{"formula": "MoRu₃", "sg": "P6̄m2", "case": "(0001) facet", "xc": "r2SCAN", "specific surface energy [J m⁻²]": 2.44}
{"formula": "HgLi₂Se₄Si", "sg": "I4̄2m", "xc": "HSE06", "calculated E_gap [eV]": 2.18}
{"formula": "Na₄Tl", "sg": "I4/m", "xc": "r2SCAN", "ρ [g/cm^3]": 3.24, "formation energy with respect to competing phases [meV/atom]": 4, "cohesive energy [eV per atom]": 1.36, "Fermi-level density of states [per eV per atom]": 0.43}
{"formula": "AlPSZn", "sg": "R3m", "xc": "r2SCAN", "κ_lat along the a axis at 300 K from the phonon Boltzmann equation in r2SCAN [W/m-K]": 22.69, "b-axis lattice thermal conductivity at 300 K from the Boltzmann transport equation with r2SCAN [W/m-K]": 22.69, "c-axis lattice thermal conductivity at 300 K from the Boltzmann transport equation with r2SCAN [W/m-K]": 19.49, "cutoff MFP giving half of the total lattice thermal conductivity at 300 K by the BTE with the r2SCAN meta-GGA [nm]": 158.6, "isotopically pure average lattice thermal conductivity at 300 K (r2SCAN, BTE) [W/m-K]": 22.44, "4ph scattering rate Γ_4ph normalised by the total rate for heat-carrying modes at 300 K (BTE with r2SCAN force constants) [%]": 8.4}
{"formula": "InNaS₂", "sg": "R3̄m", "xc": "r2SCAN+rVV10", "atomic volume [Å³ per atom]": 20.7, "observed": "volume = 20.76 Å³/atom (diffraction)"}
{"formula": "Ga₂SSc₂", "sg": "R3̄m", "xc": "r2SCAN, from the optical spectrum", "intraband plasma frequency [eV]": 4.58}
{"formula": "AgC₂CdTi₄", "sg": "P6̄m2", "xc": "r2SCAN", "remark": "the magnetic order is undecided", "maximum magnetic moment on an individual atom [μB]": 0.11, "magnetization [T]": 0.06, "absolute value of the spin polarization at E_F [%]": 19}
{"formula": "GeMnRh", "sg": "Ima2", "xc": "r2SCAN, for the best-conducting or the mean polarisation", "remark": "above a zero of ε1 at 0.61 eV that is too damped to count", "ħω_p of the lowest plasmon (most conductive polarisation or polarisation average) [eV]": 19.52}
{"formula": "HgS₃Zn₂", "sg": "Cmc2₁", "xc": "MPB, on r2SCAN+rVV10 with the gap of HSE06", "short-wavelength limit of anomalous group-velocity dispersion in a waveguide [nm]": 812}
{"formula": "Ga₂GeN₄Zn", "sg": "I4̄2m", "xc": "r2SCAN", "r2SCAN electronic dielectric constant": 5.53}
{"formula": "Tl2GeSe3", "sg": "P-1", "xc": "r2SCAN", "G [GPa]": 7, "elastic modulus (E) [GPa]": 18}
{"formula": "Bi₂Ca₃O₇", "sg": "Cmc2₁", "xc": "r2SCAN", "majority-minus-minority spin polarisation of the current [%]": 0.00, "ħω_p (minimum over directions) [eV]": 0.11, "highest Drude plasma frequency along any direction [eV]": 2.94, "ρλ [10⁻¹⁶ Ω m²]": 41.2, "resistivity times electron mean free path along the axis where the product is smallest [10⁻¹⁶ Ω m²]": 20.8, "Fermi velocity (RMS average) [10⁵ m/s]": 3.37}
{"formula": "AlSbTeZn", "sg": "R3m", "case": "temperature: 300, grain: 20, mass of: Al, mass: 114.8", "xc": "Boltzmann equation in the hybrid HSE06, with Al's mass set to 114.8", "average κ_L at 300 K (HSE06 BTE, one element's mass modified) [W/m-K]": 15.07, "phonon thermal conductivity κ_ph in the best heat-conducting direction at 300 K from HSE06 Boltzmann transport, with the mass of one atomic species altered [W/m-K]": 15.18, "HSE06 Boltzmann-transport lattice thermal conductivity κ_l along the poorest-conducting direction at 300 K after mass substitution on one element [W/m-K]": 14.84, "HSE06 BTE anisotropy factor of κ_lat (max/min over directions) at T = 300 K with the mass of one atomic species changed": 1.02, "average isotopically pure lattice thermal conductivity at 300 K (BTE, HSE06, atomic mass of one element changed) [W/m-K]": 15.43, "average fractional linewidth Γ/ω at T = 300 K from the HSE06 phonon BTE with a fictitious mass for one atomic species [%]": 0.74}
{"formula": "Hf₂Sn", "sg": "Pnma", "case": "(013) facet", "xc": "r2SCAN", "work function Φ [eV]": 4.11}
{"formula": "AlCu₂MnSe₄", "sg": "I4̄", "xc": "r2SCAN", "spectral width of the transparent region above the lowest plasmon frequency [eV]": 0.00, "hyperbolic bandwidth [eV]": 0.00, "C*_ab": 13, "L* colour parameter": 50, "a* value": -3, "b* color value (+ yellow, − blue)": -12}
{"formula": "BaN₈OSi₆", "sg": "Imm2", "case": "gap: HSE06, wavelength: 589, thickness: 500", "xc": "r2SCAN with independent particles and HSE06's gap, where absorption reaches 1 per μm", "remark": "by direct transitions alone, 0.29 eV above the indirect gap", "photon energy at which the absorption coefficient reaches 1 μm⁻¹ [eV]": 5.94}
{"formula": "Ti6SnSb", "sg": "Pm-3", "xc": "r2SCAN", "mean imaginary relative permittivity ε″ due to interband transitions in the 800–2500 nm range": 37.2, "spectrally averaged (700–1350 nm) volume-normalised absorption of a small nanosphere in water [μm² per μm³]": 4.6, "spectrally averaged (400–700 nm) volume-normalised absorption of a small nanosphere in water [μm² per μm³]": 16.1}
{"formula": "CoFe₂Mn₆", "sg": "Amm2", "xc": "r2SCAN", "G [GPa]": 63, "elastic modulus (E) [GPa]": 154}
{"formula": "Ag2Al2Te3Se", "sg": "C2", "xc": "G0W0@r2SCAN", "hot-electron lifetime 15 eV above the conduction band edge (G0W0) [fs]": 0.54}
{"formula": "BCuSSe", "sg": "Cc", "xc": "AMSET without the carriers' screening of phonons (r2SCAN's bands fitted to HSE06's, with spin-orbit coupling)", "ratio of POP to total scattering rate for electrons in the pristine crystal at T = 600 K [%]": 93, "best-to-worst-axis S²σ ratio at 600 K from AMSET, at the electron concentration that maximizes the best-axis S²σ": 1.1, "n-type PF_max at 600 K (AMSET, best axis) [μW/(cm K²)]": 23.5, "σ (AMSET, n_e = 10¹⁹ cm⁻³, T = 600 K) [S/cm]": 133, "AMSET carrier mobility at an n-type doping level of 10¹⁹ cm⁻³ and T = 600 K [cm² V⁻¹ s⁻¹]": 83}
{"formula": "18R-Se₂Sn", "xc": "a photodiode's simulation (drift-diffusion, with HSE06's gap and AMSET on r2SCAN's bands)", "photodetector bandwidth [GHz]": 3.53, "bandwidth-efficiency product (BEP) [GHz]": 3.53, "photocurrent density at saturation [A/cm²]": 277.7, "quantum efficiency under 355 nm illumination [%]": 100}
{"formula": "AlCuTe₂", "sg": "I4̄2d", "case": "temperature: 600, carriers: electrons, doping: 19", "xc": "r2SCAN", "electron mobility μ_e at 600 K along the second-highest-mobility axis (AMSET) [cm² V⁻¹ s⁻¹]": 80, "ratio of POP to total scattering rate for electrons in the pristine crystal at T = 600 K [%]": 89, "polar optical phonon scattering rate of electrons in the pure crystal at 600 K [per ps]": 39.2, "AMSET carrier mobility at an n-type doping level of 10¹⁹ cm⁻³ and T = 600 K [cm² V⁻¹ s⁻¹]": 50, "σ (AMSET, n_e = 10¹⁹ cm⁻³, T = 600 K) [S/cm]": 80, "n-type PF_max at 600 K (AMSET, best axis) [μW/(cm K²)]": 53.5}
{"formula": "AuBi₄Gd₂", "sg": "P4̄m2", "xc": "r2SCAN+rVV10", "E_f [eV per atom]": -0.64}
{"formula": "Sb₂Te₃", "sg": "C2/m", "xc": "r2SCAN+D4 with independent particles and HSE06's gap, at long wavelengths", "Δn(ω→0) in the IPA": 1.183, "independent-particle refractive index in the long-wavelength limit": 4.88, "observed": "Sb2Te3 (trigonal, R-3m): refractive index = 9"}